Computed values

Crystal, Symmetry, System, Functional, Remark, Result, lab value
ordered AlP0.75As0.25, R-3m, -, HSE12s, without LO-TO splitting, highest Γ-point phonon frequency 390 cm⁻¹, -
TlSrFCl2, P21/m, -, r2SCAN+rVV10, -, atomic volume 27.2 Å^3/atom, -
ScCoSi, P4/nmm, -, MS0, -, formation energy per atom -0.74 eV atom⁻¹, -
Rb2TeBr4I2, I4/m, -, SOGGA11, -, electron effective mass 1.02 m_0, -
BiPS2I2, Pm, on the lattice of BiPSe2I2, r2SCAN0, -, computed minimum direct band gap 2.416 eV, -
zinc-blende InSb, F-43m, +2% uniaxial strain along [110], PET-OMAD-S+D3(BJ) (machine-learned potential), -, strain energy E_s 2.089 meV/atom; uniaxial stress (tension positive) 1.059 GPa, -
Mg2SiO4, P-3m1, +0.5% biaxial strain in the (0001) plane, DFT (r2SCAN), -, lattice parameter a 5.955 Å; c lattice constant 4.765 Å; calculated density 3.193 g cm⁻³; average nearest-neighbor distance 1.769 Å; shortest center-to-vertex distance in the Si coordination polyhedron 1.616 Å; longest center-to-vertex distance in the Si coordination polyhedron 1.657 Å, "unstrained Mg2SiO4 (forsterite, Pnma): density 3.214 g/cm³ (298 K)"
Hf2Zr2O, P-3m1, -, DFT (PBEsol), -, formation energy per atom -1.01 eV atom⁻¹, -
InRb2CsBr4, P2/m, +2.4% uniaxial strain along [010], DFT (PBEsol), -, atomic volume 40.4 Å^3/atom, -
ordered TiS1.25Se0.75, Pm, -, BEEF-vdW, -, formation energy per atom -1.26 eV atom⁻¹, -
Mn2LaSi2, I4/mmm, -, DFT (PBEsol), -, net magnetization 0.67 μB/atom, "net moment 0.688 μB/atom (give or take 0.08, the ferromagnetic component of a canted order, at 3 K, by neutron diffraction, on a powder)"
Sn4Ni3, C2/m, +1.2% shear strain between [010] and [100], DFT (PBEsol), without LO-TO splitting, highest Γ-point phonon frequency 247 cm⁻¹, -
C49 hafnium disilicide, -, +1.5% biaxial strain in the (010) plane, SOGGA, -, lowest optical-branch frequency at the BZ center (negative for an imaginary mode) 112.7 cm⁻¹, -
Fr2LuInI6, Fm-3m, -, DFT (PBEsol), -, computed band-gap energy 2.25 eV, -
Cu3Ti2Hf, P-3m1, -, AM05, doubtful: it includes the strain energy of another functional's geometry, formation energy per atom -0.04 eV atom⁻¹, -
Al5CuY, P4/mmm, -, DFT-LDA, -, density of states N(E) averaged over approximately E_F ± 0.2 eV 0.333 states/eV per atom, -